DFT results

* Mg2GaSi (Amm2, orthorhombic): HSE06 D(E) averaged from about 0.2 eV below to about 0.2 eV above E_F 0.151 states/eV per atom, average v_F 10.59 10⁵ m/s, polycrystalline shear modulus in the Voigt-Reuss-Hill approximation 33.62 GPa, Young's modulus (Voigt–Reuss–Hill average) 85.17 GPa, Poisson's ratio (Voigt–Reuss–Hill average) 0.267, longitudinal sound speed in the polycrystalline material 5.801 km s⁻¹
* BaSrSn (F-43m, cubic): MS-PBEl volume per atom 47.4 Å³/atom
* FeB-type manganese monoboride: PBEsol+DMFT highest long-lived on-site d-electron moment in the paramagnetic (PM) phase 1.248 μB, highest instantaneous on-site magnetic moment of the d electrons 2.239 μB, effective mass enhancement 2.982
* CsSrP (P4/nmm, tetragonal): PBEsol m_h* (harmonic average over directions) 0.955 m_0, polycrystalline shear modulus in the Voigt-Reuss-Hill approximation 8.85 GPa, Young's modulus (Voigt–Reuss–Hill average) 23.22 GPa, c11 39.38 GPa, c12 6.40 GPa
* WMoCrC3 (P-6): HISS lowest q = 0 optical phonon frequency ν_opt (minus sign if imaginary) 234.9 cm⁻¹
* RbCaBr3 (Pm-3m): HSE06 calculated E_g 5.23 eV
* CrCdInF6 (P312, trigonal), at the lattice parameters of MoCdInF6: HSE06 (remark: without LO-TO splitting) top zone-centre optical mode 494 cm⁻¹
* TiAl2Si2 (P-3m1, trigonal): vdW-DF-cx D(E) averaged from about 0.2 eV below to about 0.2 eV above E_F 0.326 states/eV per atom
* Ca3Hf2ZrO9 (Cmmm, orthorhombic): SevenNet-l3i5 (machine-learned potential) (remark: without LO-TO splitting) top zone-centre optical mode 828 cm⁻¹
* ordered Rb0.6Li0.4I (Immm, orthorhombic): r2SCAN m_h* (harmonic average over directions) 0.972 m_0
* CsCaScF6 (P-6, hexagonal): r2SCAN theoretical density 4.431 g/cm^3, average distance from each atom to its closest neighbor 2.314 Å, a 6.540 Å, lattice parameter c 3.358 Å, mean Cs-site bond distance (CN = 9) 2.917 Å
* SrCa2LaIr (P4/mmm): vdW-DF volume per atom 37.4 Å³/atom
* PbCd3SSe3 (Pmm2, orthorhombic): PBEsol lowest q = 0 optical phonon frequency ν_opt (minus sign if imaginary) 12.79 cm⁻¹, average high-frequency dielectric constant 7.465, directionally averaged long-wavelength refractive index 2.732
* PdCu7 (Fm-3m): HISS (remark: without LO-TO splitting) top zone-centre optical mode 252 cm⁻¹
* Ir4CuAl3 (P4/mmm, tetragonal): TM (remark: doubtful: it includes the strain energy of another functional's geometry) enthalpy of formation -0.67 eV/atom
* NaSnAs (P63mc, hexagonal): PET-OMat-S+D3(BJ) (machine-learned potential) polycrystalline shear modulus in the Voigt-Reuss-Hill approximation 17.96 GPa, Young's modulus (Voigt–Reuss–Hill average) 44.40 GPa, c11 66.24 GPa, c12 16.03 GPa, c13 16.13 GPa, c33 34.77 GPa
* Zn2GaPN4 (I-4, tetragonal): optB86b-vdW+U m_h* (harmonic average over directions) 1.063 m_0
* wurtzite indium antimonide, (0001) in-plane biaxial strain of -1.5%: HSE06 calculated E_g^dir 0.398 eV, strain energy 5.058 meV per atom, mean biaxial stress (tension positive) -1.575 GPa; vs observed: unstrained InSb (cubic, F-43m): band gap 0.18 eV (300 K)
* Nb4B2SnAs (P-6m2, hexagonal): HSE06 (remark: doubtful: it includes the strain energy of another functional's geometry) enthalpy of formation -0.71 eV/atom
* AgAl3Bi2Te2 (P-4m2, tetragonal): PET-MAD-S 1.6 (machine-learned potential) polycrystalline shear modulus in the Voigt-Reuss-Hill approximation 19.83 GPa, Young's modulus (Voigt–Reuss–Hill average) 51.82 GPa, c11 75.66 GPa, c12 20.86 GPa, c13 36.10 GPa, c33 64.56 GPa
* Ta3NbRh4 (I4/mmm): HSE06 (remark: without LO-TO splitting) top zone-centre optical mode 233 cm⁻¹
* Hf2RhAu3 (P4mm, tetragonal), +1% [110] uniaxial strain: TM D(E) averaged from about 0.2 eV below to about 0.2 eV above E_F 0.455 states/eV per atom, strain energy 1.433 meV per atom, uniaxial tensile stress (negative in compression) 2.765 GPa
* Ir5Si (Cmmm, orthorhombic), at the lattice parameters of Co5Si: PBEsol (remark: without LO-TO splitting) top zone-centre optical mode 494 cm⁻¹
* YFe2GeSi (I4mm, tetragonal): HSE06 (remark: doubtful) volume per atom 15.7 Å³/atom
* B3As2Sb (I-4m2, tetragonal), +2% biaxial strain parallel to (001), zero out-of-plane strain: PBEsol strain energy 10.90 meV per atom, mean biaxial stress (tension positive) 5.629 GPa
* indium bismuthide (P4/nmm, tetragonal): HSEsol calculated E_g 0.00 eV
* Ag2CdSnTe4 (I-42m, tetragonal): HSE06 volume per atom 34.1 Å³/atom
* BaCaIr2Ge6 (Amm2, orthorhombic): optPBE-vdW enthalpy of formation -0.52 eV/atom
* NiAs-type magnesium telluride (P63/mmc, hexagonal), (0001) in-plane biaxial strain of +0.5%: GW (G₀W₀@r2SCAN) calculated E_g 1.87 eV; vs observed: unstrained MgTe (F-43m): band gap 3.5 eV (quoted in the Experimental column of Table 1)
* Sn3PbTe4 (Pm-3m): PBEsol PbTe–SnTe mixing energy (Fm-3m endmembers as reference) 5.313 meV per atom
* platinum ditelluride (Pa-3, cubic): r2SCAN theoretical density 10.16 g/cm^3, average distance from each atom to its closest neighbor 2.739 Å, a 6.652 Å, mean Pt-site bond distance (CN = 6) 2.739 Å; vs observed: PtTe2 (moncheite, P-3m1): density 10.16 g/cm³
* vanadium ditelluride (P-3m1, trigonal), at the lattice parameters of SnTe2: r2SCAN+SOC net magnetization 0.62 Bohr magnetons per atom